DFT results

Hf3MnIr2 (Cmmm) by r2SCAN → magnitude of ΔV per incorporated H atom 2.2 Å3
PdBr2 (C2/m) by r2SCAN+rVV10 → calculated direct gap Eg^dir 1.07 eV
Na2Li3AuS3 (C2/m) by r2SCAN → electronic dielectric permittivity εel (r2SCAN meta-GGA) 4.19
LaNi₃Cu₂Ge₃ (Cmcm) by r2SCAN → formation energy from the elements -0.41 eV/atom
NaScCoH5 (P4/nmm) by HSE06 → calculated bandgap 1.26 eV
ScVF₆ (Fm3̄m) by r2SCAN+U → volume per atom 15.4 Å3/atom
SiNBr (Pca2₁) by HSE06 → calculated direct gap Eg^dir 5.75 eV
LuZnGe (P63/mmc) by r2SCAN → G 61 GPa, modulus of elasticity in tension 149 GPa
AgNi₂F₆ (P2₁/c) by r2SCAN+U → volume per atom 12.2 Å3/atom
KIF (I4/mmm) by r2SCAN+rVV10 → formation energy from the elements -1.91 eV/atom
TiRh₃ (P6₃/mmc) by PBE → volume per atom 14.3 Å3/atom; vs experimental value: TiRh3 (Pm-3m): volume 13.96 Å³/atom (diffraction)
ZnMnGe₂O₆ (C2/c) by r2SCAN+U+rVV10 → formation energy from the elements -1.90 eV/atom
RbMn₂PPo (I4mm) by r2SCAN → maximum altermagnetic spin splitting 0.86 eV, average altermagnetic spin splitting 0.276 eV, energy of the lowest non-altermagnetic order relative to the lowest altermagnetic order 2.4 meV per magnetic atom
MnTaO₄ (I4₁md), transition: Curie by r2SCAN fit to orders, Monte Carlo → Curie temperature from exchange parameters fitted to energies of magnetic configurations 155 K
tetragonal Mn₂RhSn by r2SCAN+rVV10 → volume per atom 15.5 Å3/atom
K₂FeSiO₄ (I4̄) by r2SCAN+U → volume per atom 15.1 Å3/atom